Calculated properties

Ba3C (Cmme)
functional: GGA-PBEsol
heat of formation: 0.50 eV per atom

Ba₂AuSe₂Br (R3̄m)
functional: r²SCAN
heat of formation: -1.72 eV per atom

TiVN₂ (R3̄m)
functional: SCAN
remark: doubtful: it includes the strain energy of another functional's geometry
heat of formation: -1.58 eV per atom

CaCrF₆ (R3̄)
functional: DFT-LDA
heat of formation: -3.34 eV per atom

La₂InGaC₂O₂ (P3m1)
functional: SevenNet-0+D3(BJ) (machine-learned potential)
heat of formation: -1.16 eV per atom

Sr₃PSb (Pmmn)
functional: PET-OMAD-S (machine-learned potential)
heat of formation: -1.07 eV per atom

TiNb₂S₂Se₄ (P3m1)
functional: HSE06+D3(BJ)
remark: doubtful: it includes the strain energy of another functional's geometry
heat of formation: -1.08 eV per atom

ZnHg₄S₄Se (P1)
functional: r²SCAN
remark: doubtful: two programs disagree under PBEsol
heat of formation: -0.35 eV per atom

YAsSb (P4/nmm)
functional: PET-OMat-S (machine-learned potential)
heat of formation: -0.78 eV per atom

Ag₃AsSe₃ (R3c)
functional: r²SCAN
heat of formation: -0.14 eV per atom
expt.: formation enthalpy -0.1507 eV/atom (powder, 298 K, EMF with solid electrolyte)

Rb₂PdNiH₆ (P3̄m1)
functional: OFR2
heat of formation: -0.24 eV per atom

Ir₂CuAl₄ (R3̄m)
functional: LAK
remark: doubtful: it includes the strain energy of another functional's geometry
heat of formation: -0.80 eV per atom

La₂Pt₃Pd₄ (Fmmm)
functional: GGA-PBEsol
heat of formation: -0.75 eV per atom

SrCaTiO₄ (Cmcm)
functional: DFT-LDA
remark: doubtful: it includes the strain energy of another functional's geometry
heat of formation: -3.40 eV per atom

PbSiCSn (Pmm2)
functional: mBEEF
remark: doubtful: it includes the strain energy of another functional's geometry
heat of formation: 0.71 eV per atom

BaSrW2O8 (I-4)
functional: r²SCAN
heat of formation: -2.87 eV per atom

Zr₂Rh (I4/mmm)
functional: BEEF-vdW
heat of formation: -0.58 eV per atom

SrLa2Nb2O9 (I4/mmm)
functional: GGA-PBEsol
heat of formation: -3.19 eV per atom

BiOCl, sheet
functional: SevenNet-0 (machine-learned potential)
heat of formation: -1.33 eV per atom

Mg₆Cd₂Zn₄Te₃Se₉ (Pm)
functional: PBEsol+D3(BJ)
remark: doubtful: it includes the strain energy of another functional's geometry
heat of formation: -0.72 eV per atom

Sc₅RuPd₄ (P4/mmm)
functional: r²SCAN
heat of formation: -0.90 eV per atom

LiHfRhGe (F4̄3m)
functional: GGA-PBEsol
heat of formation: -0.76 eV per atom

Cu₂BiScSe₄ (I4̄2m)
functional: r²SCAN
heat of formation: -0.67 eV per atom

NbTa2Fe3 (P4/mmm)
functional: HSE
remark: doubtful: it includes the strain energy of another functional's geometry
heat of formation: 0.16 eV per atom

Co₃PtNi₂ (P3m1)
functional: SevenNet-l3i5 (machine-learned potential)
heat of formation: 0.05 eV per atom

Rh₃Co₄Ag (Cm)
functional: PET-OMat-S (machine-learned potential)
heat of formation: 0.15 eV per atom

TaFeP (Pnma)
functional: BEEF-vdW
remark: doubtful: it includes the strain energy of another functional's geometry
heat of formation: -0.81 eV per atom

NiLiAs (F4̄3m)
functional: PET-OMat-S (machine-learned potential)
heat of formation: -0.37 eV per atom

Heusler HfCo2Sn (Fm-3m)
functional: DFT-LDA
remark: doubtful: it includes the strain energy of another functional's geometry
heat of formation: -0.42 eV per atom

CuGa₂Te₄ (I4̄2m), started as Fmm2
functional: DFT-LDA
heat of formation: -0.21 eV per atom

RhIn₂ (Fm3̄m)
functional: HSE
heat of formation: -0.45 eV per atom

Nb₂Sn₃Se₁₀ (C2/m)
functional: DFT-LDA
remark: doubtful: it includes the strain energy of another functional's geometry
heat of formation: -0.51 eV per atom